{"formula": "cubic PPdSc", "sg": "F-43m", "case": "on the lattice of ScPdAs", "xc": "PBEsol+DMFT", "calculated bandgap [eV]": 0.6}
{"formula": "TaO", "sg": "P4/nmm", "case": "+2.4% uniaxial strain along [001]", "xc": "HSE06 hybrid DFT", "calculated bandgap [eV]": 0.0}
{"formula": "Mg3N2", "sg": "R-3c", "case": "at 4 GPa", "xc": "DFT-LDA", "calculated bandgap [eV]": 1.6, "experiment": "Mg3N2 (anti-bixbyite, Ia-3) at ambient pressure: band gap = 2.8 eV"}
{"formula": "rhombohedral CuGaO6W2", "sg": "R3", "case": "-0.8% biaxial strain in the (0001) plane", "xc": "HSE06 hybrid DFT", "calculated bandgap [eV]": 0.0}
{"formula": "tetragonal MgO4Zn3", "sg": "P-4m2", "case": "+1% biaxial strain in the (001) plane", "xc": "TPSS", "calculated bandgap [eV]": 1.3, "experiment": "MgO4Zn3 (alloy, P63mc): band gap = 3.83 eV (film, optical absorption)"}
{"formula": "trigonal InNaTe2", "sg": "P-3m1", "xc": "PBEsol+D3(BJ)+SOC", "calculated bandgap [eV]": 0.2}
{"formula": "triclinic Cs2OSb2Te3", "sg": "P1", "xc": "HSE06 hybrid DFT", "calculated bandgap [eV]": 1.9}
{"formula": "HfAg2", "sg": "P4/nmm", "xc": "HSE06 hybrid DFT", "calculated bandgap [eV]": 0.0}
{"formula": "monoclinic GaSi2Zr2", "sg": "C2/c", "xc": "r2SCAN meta-GGA", "calculated bandgap [eV]": 0.0}
{"formula": "anti-CdI2-type OTi2", "case": "+4.5% shear strain between [11-20] and [1-100]", "xc": "PBEsol+DMFT", "calculated bandgap [eV]": 0.0}
{"formula": "rhombohedral Ba2BiNbO6", "sg": "R-3", "xc": "optB88-vdW", "calculated bandgap [eV]": 2.2, "experiment": "Ba2BiNbO6 (double perovskite, R-3): band gap = 2.8 eV (film, 300 K, UV-vis-NIR absorption)"}
{"formula": "cubic Ag3CrTe4", "sg": "P-43m", "xc": "DFT-LDA", "calculated bandgap [eV]": 0.0}